According to r2SCAN+D4, In2TeS4 (C2/m) (remark: doubtful: it includes the strain energy of another functional's geometry) has a formation energy from the elements of -0.51 eV per atom.

According to MS0, a neutral H-site vacancy (V_{H}) (site 2 of 2) in GdH2O2Cl (P21/m) (simulation box of 24 atoms) (remark: doubtful) has a total spin moment m_s of the cell of 27 Bohr magnetons and a maximum site-projected spin moment of 6.831 Bohr magnetons.

According to MACE-MPA-0+D3(BJ) (machine-learned potential), the (11-20) surface of ZnSe (R3m) (8.0 Å film) has a surface energy γ of 0.53 J m⁻². Measurements on ZnSe (F-43m) find a surface energy of 0.6 J/m² ((110) face, fracture energy, fracture experiments).

According to r2SCAN meta-GGA, CuRu4Zr5(110) surface (P4/mmm) (4.6-Å-thick slab) has a workfunction of 3.86 eV.

According to r2SCAN meta-GGA, YAlC (Cmcm) has a formation energy from the elements of -0.56 eV per atom.

At the DFT (PBEsol) level, a (11-20) film of WTaC2 (thickness ~7 Å, Mo replacing the outermost Ta atoms) shows a mean distance to the closest neighbouring atom of 2.100 angstrom, a distance between the outermost atomic planes of 5.683 angstrom and a separation between a replacement atom and the closest atom in the rest of the thin film of 1.992 angstrom.

According to r2SCAN meta-GGA, I at the Te position (I_{Te}) (next to 1 Pd, 2 Pt and 1 Se) in PdPtTe2Se2 (Pc) (sublattice concentration 1/8) (remark: doubtful: it includes the strain energy of another functional's geometry) has an energy of substitution of 0.61 eV.

At the r2SCAN meta-GGA level, Ni6Pt5Co(001) surface (Immm) (11.2-Å-thick slab) shows a magnetic moment per atom of 0.76 Bohr magnetons per atom.

According to r2SCAN meta-GGA, a (001) film of Ga3Pd2Mg2 (ca. 12 Å thick, in the ordered crystal's own setting) has a computed electronic band gap of 0.00 eV.

At the HSE06 hybrid DFT level, CaB2C2 (I4/mcm) shows a ρ of 2.686 g/cm³, a mean distance to the closest neighbouring atom of 1.766 angstrom, a unit-cell edge length a of 5.338 angstrom, a length of lattice vector c of 7.439 angstrom and an average nearest-neighbor distance around Ca (CN = 16) of 2.758 angstrom. In experiments on it, a = 5.373, c = 7.415 Å (X-ray powder diffraction).

At the HSE06 hybrid DFT level, the (001) surface of Nb2Ru (I4/mmm) (19.1 Å film) (remark: doubtful: it includes the strain energy of another functional's geometry) shows a surface energy γ of 3.65 J m⁻².

At the DFT (PBEsol) level, the (100) surface of CsAc2F7 (Cmmm) (11.6 Å film) shows an electron affinity of 1.67 eV.

According to optB86b-vdW, the (101) surface of Ta4FeRh (P4/mcc) (7.8 Å film) (remark: doubtful: it includes the strain energy of another functional's geometry) has a surface energy γ of 2.91 J m⁻².

At the DFT-LDA level, P substituting for Te (site 1 of 2) in Sc8Bi3AsTe4 (R-3m) (1 in 8) shows a DOS within ~0.4 eV of E_F of 0.531 states/eV per atom.

At the AM05 level, O at the F position (O_{F}) (next to 1 Fe and 2 Mg) in FeMgF4 (C2/c) (sublattice concentration 1/16) shows a total spin moment m_s of the cell of 17 Bohr magnetons and a maximum site-projected spin moment of 3.459 Bohr magnetons.

At the DFT (PBEsol) level, In at the Cd position (In_{Cd}) (site 5 of 5) in Zn5Cd5S8Te2 (P1) (sublattice concentration 1/10) (remark: doubtful: it relaxed to a cell whose proportions differ from the given one's by over 8%) shows an energy of substitution of 0.98 eV.

According to DFT (PBEsol), Ag4Cu4PO5 (C2) (far pair) (remark: doubtful: the reference from which the result counts may be unsound) has a pair association energy (negative favors association) of 0.199 eV.

According to DFT (PBEsol), Sr4Mg4GaSiSn2 (Pm) (remark: doubtful) has a formation energy referenced to the P21/m phases of Sr2Mg2SiSn and Sr2Mg2GaSn of -2.792 meV atom⁻¹.

According to HSE06 hybrid DFT, BiRh4Sr2Sb3 (C222) has a DOS within ~0.4 eV of E_F of 0.540 states/eV per atom.

At the optB88-vdW level, BaNi4O8 (R-3m) shows a DOS within ~0.4 eV of E_F of 0.653 states/eV per atom, a spin polarization near E_F of 56.91 % and a maximum site-projected spin moment of 0.679 Bohr magnetons.

At the r2SCAN+SOC level, B2 MnNi shows a DOS within ~0.4 eV of E_F of 0.470 states/eV per atom, a maximum site-projected spin moment of 3.833 Bohr magnetons and a maximum absolute local orbital moment of 0.047 Bohr magnetons.

According to LDA+SOC, fluorite-type uranium dinitride(111) surface (12.1-Å-thick slab) has an electron affinity of 4.98 eV.

According to r2SCAN+rVV10, Co5Ta (Cmmm) has a DOS within ~0.4 eV of E_F of 0.718 states/eV per atom, a spin polarization near E_F of -56.02 % and a maximum site-projected spin moment of 1.738 Bohr magnetons.

According to HSE06 hybrid DFT, Ru at the S position (Ru_{S}) (site 2 of 3) in hafnium trisulfide (P21/m) (8.33% Ru-doped) has a computed largest energy gap near the Fermi level of 1.219 eV, a computed occupied-unoccupied gap of 1.219 eV, a total spin moment m_s of the cell of 2 Bohr magnetons and a maximum site-projected spin moment of 1.281 Bohr magnetons. Experiment gives undoped HfS3 (monoclinic P2_1/m, P21/m) a band gap of 2.45 eV (single crystal, UV-VIS absorption).

At the DFT (PBEsol) level, In4ZnBa(110) surface (Cmcm) (9.0-Å-thick slab) shows a computed electronic band gap of 0.00 eV.

According to PET-OMat-S (machine-learned potential), Al at the Fe position (Al_{Fe}) in NiPtFe2 (I4/mmm) (sublattice concentration 1/16) has an energy of substitution of -1.30 eV.

According to r2SCAN meta-GGA, Cs at the Ba position (Cs_{Ba}) in Sn3Pd4LaBa2 (C222) (sublattice concentration 1/6) has a unit-cell edge length a of 6.825 angstrom, a b lattice parameter of 6.839 angstrom, a length of lattice vector c of 11.14 angstrom, an average distance from the dopant site to its 17 nearest neighbors of 3.715 angstrom and a ΔV_atom/V_atom of 0.530 %.

At the HLE16 level, H at the O position (H_{O}) (site 2 of 4) in TiYSi2O7 (C2) (14.3% H-doped) shows a total spin moment m_s of the cell of 2 Bohr magnetons and a maximum site-projected spin moment of 1.728 Bohr magnetons.

At the r2SCAN meta-GGA level, Al3GaB4CN7 (P1) (two dopants in close proximity) shows a unit-cell edge length a of 6.059 angstrom, a b lattice parameter of 6.028 angstrom, a length of lattice vector c of 9.591 angstrom and a shortest C···C pair distance d_min of 1.805 angstrom.

According to r2SCAN meta-GGA, CuCs2BrCl6 (I4/mmm) has a V/N of 30.6 Å³/atom.

At the r2SCAN+SOC level, a neutral Zn antisite on the Ti site (Zn_{Ti}) (site 1 of 2) in ZnPd5Ti4 (P4/mmm) (simulation box of 40 atoms) shows a DOS within ~0.4 eV of E_F of 0.931 states/eV per atom.

At the PET-OMat-S (machine-learned potential) level, Cd4Rh7PdBa4 (Cm) shows a formation energy from the elements of -0.14 eV per atom.